## TaZrSi₂ in R3̄m, under biaxial strain of +1% in the (0001) plane
GGA-PBEsol results
density of states at the Fermi energy: 0.584 states/eV per atom
E_strain: 1.036 meV per atom
average in-plane stress (tensile positive): 1.015 GPa

## K₆Si₂O₇ in P2₁/c
r²SCAN results
min. O–1NN distance: 1.627 Å
maximum distance from O to its first-shell neighbors: 1.683 Å

## zinc-blende GaN in F-43m, +2% biaxial strain in the (001) plane
PET-MAD-S 1.6 (machine-learned potential) results
atomic volume: 12 A^3/atom
measured: unstrained GaN (P63mc): volume = 11.52 Å³/atom (diffraction)

## WS3 in Pm-3m, +4.5% biaxial strain in the (001) plane
LDA results
remark: doubtful
lowest optical phonon frequency at Γ (imaginary shown as negative): -122.5 cm-1

## hexagonal mercury oxide in P3₁21
PBE+D3(BJ) results
E_f: -0.3 eV atom⁻¹
measured: formation enthalpy = -90.5 kJ/mol, or -0.469 eV/atom (yellow, hexagonal)

## ordered Sn₀.₅Si₀.₅O₂ in Pc
r²SCAN results
electron band mass: 0.61 m_0

## HfLu in P-6m2, on the lattice of HfZr
revPBE results
density of states within about 0.2 eV of the Fermi energy: 1.207 states/eV per atom
avg. Fermi velocity vF: 2.900 10⁵ m/s

## rutile-type calcium dibromide in P4₂/mnm, -1% [110] uniaxial strain
GGA-PBEsol results
ε(0): 8